Calculated properties

At the r2SCAN level, monoclinic AgCo2CrS4 (#12) shows a density of 4.45 g/cc, an energy relative to competing phases of 45 meV atom⁻¹ and a crystal binding energy relative to isolated atoms of 4.06 eV per atom.
At the r2SCAN level, hexagonal LaPtSb (#194) shows a theoretical band-gap energy of 0.00 eV.
According to PBE, chalcopyrite As2MgSn (#122) has a net magnetization of 0.00 μ_B/atom.
At the PBEsol+U+V (U and V by linear response) level, MnSO4 (Cmcm) shows a maximum local magnetic moment (PBEsol+U+V) of 4.24 Bohr magnetons.
At the PBE0 level, monoclinic BaF10Zr2 (#14) shows a volume per atom of 17.9 Å^3/atom. Experimentally, BaF10Zr2 (C2/c) has a volume of 14.96 Å³/atom (diffraction).
According to r2SCAN+rVV10, monoclinic NaHS (sodium sulfhydrate) (#11) has a formation energy per atom of -0.82 eV per atom. In the lab, NaHS (R-3m) shows a formation enthalpy of -56.5 kcal/mol (298 K).
At the r2SCAN level, cubic MnNbRu2 (#225) shows a volume per atom of 14.8 Å^3/atom.
According to r2SCAN+U+rVV10, orthorhombic Br6CrMn2 (#58) has a density of 4.50 g/cc and an energy relative to competing phases of 46 meV atom⁻¹.
According to r2SCAN, tetragonal Al5Ni2Sc (#139) has a formation energy per atom of -0.57 eV per atom.
At the r2SCAN level, hexagonal AsCdCs (#194) shows a density of 5.03 g/cc, an energy relative to competing phases of 22 meV atom⁻¹ and a crystal binding energy relative to isolated atoms of 2.07 eV per atom.
At the r2SCAN+rVV10 level, K2BaO2 (P-3m1) shows a volume per atom of 20.8 Å^3/atom.
At the r2SCAN+U+rVV10 level, orthorhombic HMn2NaO4 (#36) shows a density of 4.18 g/cc and an energy relative to competing phases of 35 meV atom⁻¹.
According to r2SCAN linear response, Monte Carlo, monoclinic Ac3Fe4LaO12 (#6) has a Néel point calculated by the linear-response method of 696 K.
At the r2SCAN+U level, monoclinic Fe2Li3O8V3 (#12) shows a density of 4.65 g/cc and an energy relative to competing phases of 36 meV atom⁻¹.
At the r2SCAN level, V2Co5Si3 (I4/m) shows a net magnetization of 0.70 μ_B/atom.
At the r2SCAN+U+rVV10 level, monoclinic Mn2O3 (manganic oxide) (#15) shows a site magnetic moment (max.) of 3.34 Bohr magnetons, a net magnetization of 0.00 T and an energy of the lowest non-ferromagnetic order relative to the ferromagnetic state of -32 meV per magnetic atom. As measured, Mn2O3 (Pbca) has an ordered moment of 4.2 μB (for Mn, 2 K, neutron powder diffraction).